With optB88-vdW, we obtain for ordered TiS₁.₅Te₀.₅ [P3m1] (remark: doubtful: it includes the strain energy of another functional's geometry) an E_f of -1.21 eV per atom.
Calculations on ZrMoS8 [P422] with DFT (LDA) (remark: doubtful: it includes the strain energy of another functional's geometry) yield an E_f of -0.78 eV per atom.
Calculations on Cu1 O4 Sn2 Zn1 [P4mm] with DFT-PBE yield an E_f of -1.09 eV per atom.
Calculations on Gd2 Nb1 O7 Sc1 [Imma] with PBE+U yield an E_f of -3.67 eV per atom.
Calculations on Pb1 Sc2 Te4 [Pnma] with DFT-PBE yield an E_f of -0.96 eV per atom.
With DFT-PBE, we obtain for Bi2 Hg1 O6 [P4₂/mnm] (remark: doubtful) an E_f of -0.57 eV per atom.
Calculations on PtCu3Al4 [P4/mmm] with DFT-PBE (remark: doubtful: it includes the strain energy of another functional's geometry) yield an E_f of -0.37 eV per atom.
Calculations on ordered In₀.₆Al₀.₄As₀.₈Sb₀.₂ [Cm] with DFT (LDA) (remark: doubtful: it includes the strain energy of another functional's geometry) yield an E_f of -0.26 eV per atom.
Calculations on O6 Sn1 Sr1 Zr2 [P4/mmm] with DFT-PBE (remark: doubtful: it includes the strain energy of another functional's geometry) yield an E_f of -2.78 eV per atom.
With DFT-PBEsol, we obtain for an ultrathin sheet of Bi1 Sb1 Te3 an E_f of -0.13 eV per atom.
In the lab, AgCl (Fm-3m) shows a formation enthalpy of -127 kJ/mol (298 K). Calculations on TlI-type AgCl with MACE-MPA-0+D3(BJ) (machine-learned potential) yield an E_f of -0.54 eV per atom.
With r²SCAN+SOC, we obtain for C1 K1 P1 Ti2 [P4mm] (remark: doubtful: it includes the strain energy of another functional's geometry) an E_f of -0.59 eV per atom.
Calculations on MoReTe4 [P-6m2] with DFT (LDA) (remark: doubtful: it includes the strain energy of another functional's geometry) yield an E_f of -0.04 eV per atom.
With PET-OMat-S (machine-learned potential), we obtain for Mo1 S4 Se4 Sn2 Zr1 [P3m1] (remark: doubtful: it includes the strain energy of another functional's geometry) an E_f of -0.60 eV per atom.
With PET-OMAD-S+D3(BJ) (machine-learned potential), we obtain for WSSe [P-6m2] (P-6m2 order with 5% unlike pairs) an E_f of -0.79 eV per atom.
With DFT-PBE, we obtain for F6 Mg1 Pb2 [I4/mmm] an E_f of -2.72 eV per atom.
With MACE-MPA-0 (machine-learned potential), we obtain for Au1 Bi4 Rh1 [I422] an E_f of -0.03 eV per atom.
With DFT (LDA), we obtain for Pb6SSe3Te2 [Pm] an E_f of -0.47 eV per atom.
With MACE-MPA-0 (machine-learned potential), we obtain for ordered TaWSe₂.₅Te₁.₅ [P3m1] (remark: doubtful: it includes the strain energy of another functional's geometry) an E_f of -0.50 eV per atom.
Calculations on PbZnSSe [R3m] with BLYP yield an E_f of -0.71 eV per atom.
As measured, O1 Sn1 (P4/nmm) has a formation enthalpy of -285.8 kJ/mol (298 K, Barin thermochemical tables). With r²SCAN+rVV10, we obtain for O1 Sn1 [Cmce] (relaxed from Cmc2_1) an E_f of -1.30 eV per atom.
With DFT-r2SCAN, we obtain for ordered SrZr₀.₅Ti₀.₅O₃ [I4/m] an E_f of -3.51 eV per atom.
With DFT-PBEsol, we obtain for Hf1 O6 Si2 [C2] an E_f of -3.03 eV per atom.
In the lab, O3 Sr1 Ti1 (Pm-3m) shows a formation enthalpy of -1672.4 kJ/mol (298 K). Calculations on O3 Sr1 Ti1 [P4mm] with DFT-PBEsol yield an E_f of -3.28 eV per atom.